Simulation summary

With HSE06+D3, we obtain for monoclinic RuSe$_{2}$ [#12] an atomic volume of 20.0 Å³ per atom. As measured, RuSe2 (Pa-3) has a volume of 17.41 Å³/atom (diffraction).
Calculations on a (1 1 0)-oriented surface of tetragonal Co$_{4}$Pt$_{3}$Pd$_{2}$Ni [#123] (7.5 Å slab) with DFT (r2SCAN) yield an electronic DOS in a window of about ±0.2 eV centered on the Fermi energy of 0.927 states/eV per atom, a spin polarisation of the electronic states near the Fermi level of -63.46 % and a highest spin moment of any atom of 2.276 Bohr magnetons.
Calculations on Bi5SbS3Te6 [Cm] with rVV10 yield a heat of formation of -0.26 eV atom⁻¹.
With DFT-PBEsol, we obtain for a (1 1 0)-oriented surface of tetragonal Sc$_{2}$RhZn [#123] (4.6 Å slab) an electron work function of 3.56 eV.
Calculations on a (1 1 0)-oriented surface of cubic YScPt$_{2}$ [#225] (9.5 Å slab) with hybrid DFT (HSE06) (remark: doubtful: it includes the strain energy of another functional's geometry) yield a γ$_{surf}$ of 1.04 J m⁻².
Calculations on monoclinic Eu$_{2}$ZnIn$_{3}$ [#8] with hybrid DFT (HSE06) yield an electronic DOS in a window of about ±0.4 eV centered on the Fermi energy of 0.332 states/eV per atom, a spin polarisation of the electronic states near the Fermi level of 0.05 %, a highest spin moment of any atom of 7.002 Bohr magnetons and a mixing enthalpy with respect to Imma EuIn$_{2}$ and Imma EuZn$_{2}$ of -25.89 meV per atom.
With DFT-PBEsol, we obtain for Mo an electronic DOS in a window of about ±0.4 eV centered on the Fermi energy of 0.681 states/eV per atom.
With SG4, we obtain for a (1 0 0)-oriented surface of orthorhombic LaO$_{2}$ [#71] (11.1 Å slab) a VBM depth below vacuum of 3.37 eV.
With DFT (r2SCAN), we obtain for a (11-20) film of Co2NiSi3 (about 8 Å thick ({110} on the underlying cubic axes), with Ir for the outermost Co) an electronic DOS in a window of about ±0.2 eV centered on the Fermi energy of 0.470 states/eV per atom.
With DFT-PBEsol, we obtain for a (1 1 0)-oriented surface of tetragonal GaSn$_{2}$Sb [#122] (4.5 Å slab) a γ$_{surf}$ of 0.54 J m⁻².
Calculations on a (1 0 0)-oriented surface of orthorhombic BaPd$_{2}$Al [#59] (8.6 Å slab) with DFT (r2SCAN) yield a computed energy gap of 0.00 eV.
Calculations on orthorhombic Ca$_{2}$MgAu$_{3}$Al$_{4}$ [#21] with OFR2 yield an electronic DOS in a window of about ±0.4 eV centered on the Fermi energy of 0.492 states/eV per atom.
Calculations on a (1 1 0)-oriented surface of tetragonal IrCuO$_{4}$ [#109] (6.6 Å slab) with HISS (remark: doubtful) yield a computed smallest valence-to-conduction band gap at the same k-point of 0.481 eV.
Calculations on a neutral Ti interstitial in orthorhombic HfTiSi [#62] (24-site supercell, all Δμ = 0 relative to the elemental phases) with SevenNet-l3i5 (machine-learned potential) yield an E$_{f}$ of 3.83 eV.
With DFT (r2SCAN), we obtain for a nanosheet of HfTaS₂TeSe a mean distance to the closest neighbouring atom of 2.565 angstrom, a thickness between the outermost atoms of 3.824 angstrom, a cell length a of 7.216 angstrom, a lattice constant b of 12.53 angstrom, a mean Se–neighbor distance (3 nearest neighbors) of 2.633 angstrom and a mean Te–neighbor distance (3 nearest neighbors) of 2.830 angstrom.
Calculations on orthorhombic Ru$_{2}$SnPb$_{3}$ [#42] with DFT-PBEsol yield an electronic DOS in a window of about ±0.4 eV centered on the Fermi energy of 0.816 states/eV per atom, a G$_{H}$ of 51.49 GPa, a Young's modulus (Voigt–Reuss–Hill average) of 134.2 GPa, a maximum zone-centre vibrational frequency of the computational cell of 193.7 cm⁻¹, a mixing enthalpy with respect to I4/mcm RuSn$_{2}$ and I4/mcm RuPb$_{2}$ of 11.95 meV per atom and a Poisson's ratio (Voigt–Reuss–Hill average) of 0.303.